DFT results

With HSE06@PBE, we obtain for In2AlGaS2Te2 (space group C2) a calculated band gap of 0.92 eV. Measurements on bulk AlP (F-43m) find a band gap of 2.45 eV (300 K). Calculations on the (110) facet of zinc-blende AlP (17.4-Å-thick slab) with SCAN yield a calculated band gap of 1.52 eV. Calculations on ZnWO4 (space group P2/c) with PBEsol yield a calculated band gap of 2.79 eV. Calculations on the (11-20) surface of NaBiSSe (space group R3m) (8.3 Å film) with HSE06@PBE yield a calculated band gap of 2.36 eV. Experiment gives bulk HfSe2 (phase not stated) a band gap of 1.13 eV (indirect, bulk). With PBE+D3(BJ), we obtain for a 2D sheet of HfSe2 (space group P63/mmc) (number of layers: 1) a calculated band gap of 0.87 eV. Measurements on PtS (P42/mmc) find an optical gap of 1.4 eV (at an unstated temperature, by diffuse reflectance). With PBE0@PBE, we obtain for PtS (space group P42/mmc) a calculated band gap of 2.27 eV. Calculations on Bi2Sb2Te5Se (space group Cm) with r2SCAN yield a calculated band gap of 0.64 eV. Experiment gives SiO2 (hexagonal, P3121) a band gap of 8.9 eV (direct). With LDA, we obtain for α-cristobalite SiO2 a calculated band gap of 5.29 eV. Experimentally, SnO2 (P42/mnm) has a band gap of 3.6 eV (n-type). With HSE06@PBE, we obtain for the (100) facet of tetragonal rutile SnO2 (9.5-Å-thick slab) a calculated band gap of 3.08 eV. With HSE06@PBE, we obtain for RbNaS3 (space group Cmc21) a calculated band gap of 2.32 eV. Calculations on a sheet of W4SeS7 (space group R3m) (1 layer) with HSE06@PBE yield a calculated band gap of 2.36 eV. Calculations on B6P5N (space group P31m) with PBE yield a calculated band gap of 0.88 eV.